Computed values

| compound | space group | system | functional | remark | result | experimental value |
|---|---|---|---|---|---|---|
| Hf5FeZn4 | P4/mmm | - | DFT (LDA) | - | DOS near EF (about ±0.2 eV) 0.442 states/eV per atom; spin polarisation in the vicinity of the Fermi level 15.73 %; isotropic shear modulus μ (Hill approximation) 48.62 GPa; isotropic Young's modulus in the Voigt–Reuss–Hill (VRH) scheme 131.2 GPa; elastic stiffness c11 195.3 GPa; elastic stiffness c12 122.3 GPa | - |
| Cr9Ir | C2/m | - | DFT-PBEsol | doubtful | crystallographic density Dx 9.454 g/cm3; nearest-neighbor distance averaged over all atoms 2.428 Å; a-axis lattice constant 12.16 Å; lattice parameter b 3.999 Å; c lattice constant 4.970 Å; β (conventional cell) 106.3 deg | - |
| LaGa2 | P6/mmm | biaxially strained by -3.6% in the (11-20) plane, cell otherwise fixed | PET-MAD-S 1.6 (machine-learned potential) | without LO-TO splitting | maximum zone-center phonon frequency (no LO-TO splitting) 251 cm⁻¹ | - |
| Mo5Fe3 | Cmmm | - | DFT-PBEsol | - | crystallographic density Dx 9.795 g/cm3; nearest-neighbor distance averaged over all atoms 2.590 Å; a-axis lattice constant 6.022 Å; lattice parameter b 8.545 Å; c lattice constant 4.264 Å; average nearest-neighbor distance at the 8-coordinate Fe site 2.608 Å | - |
| SrYNaSe3 | Cmcm | - | DFT-HSE06 | - | computed Eg (direct) 2.628 eV | - |
| CdPb4S5 | I4/mmm | -2% axial strain in the [100] direction | GW (G0W0@HSE06) | - | computed Eg (direct) 1.358 eV | - |
| HoCoC | P4_2/mmc | at p = 5 GPa | SevenNet-l3i5 (machine-learned potential) | - | average volume per atom 14.4 Å³/atom | - |
| C8H18N2Se4 | C2/m | - | ωB97X | - | computed Eg (direct) 6.880 eV | - |
| PtPd2Cu | P4/mmm | - | EAM (force field) | - | elastic stiffness c44 88.21 GPa; ν_VRH 0.368; polycrystalline longitudinal elastic wave velocity vl 4.595 km/s; isotropic aggregate VS 2.101 km/s; ΘD (elastic) 293.4 K | - |
| TiSe5 | Cmcm | -1.2% biaxial strain in the (010) plane | HSE06+D3(BJ) | - | computed energy gap 0.00 eV | - |
| Zr6FeCd5 | Immm | - | DFT-PBEsol | - | min. optical phonon freq. at Γ (imag. as negative) 10.42 cm⁻¹ | - |
| rhombohedral WS2 | - | - | MN15 | - | computed Eg (direct) 3.894 eV | smallest direct gap 2.06 eV (3R, 77 K, A exciton transition energy, exciton binding not added) |
| YTaN2O | Pmc2_1 | - | DFT-HSE06 | - | computed Eg (direct) 3.788 eV; direction-averaged hole mass mh (harmonic mean) 0.863 m₀ | YTaN2O (alloy, Pnma): band gap 2.1 eV (diffuse reflectance) |
| ScInGaAlO6 | R3 | - | DFT-PBEsol | - | average volume per atom 10.3 Å³/atom | - |
| Sr3NbN3 | Cmcm | - | DFT-r2SCAN | doubtful | direction-averaged hole mass mh (harmonic mean) 1.304 m₀ | - |
| MgLa2MoO6 | R-3 | - | mBEEF | - | DOS near EF (about ±0.2 eV) 0.456 states/eV per atom; spin polarisation in the vicinity of the Fermi level 100 %; maximum spin magnetic moment on a single atom 1.631 μ_B | - |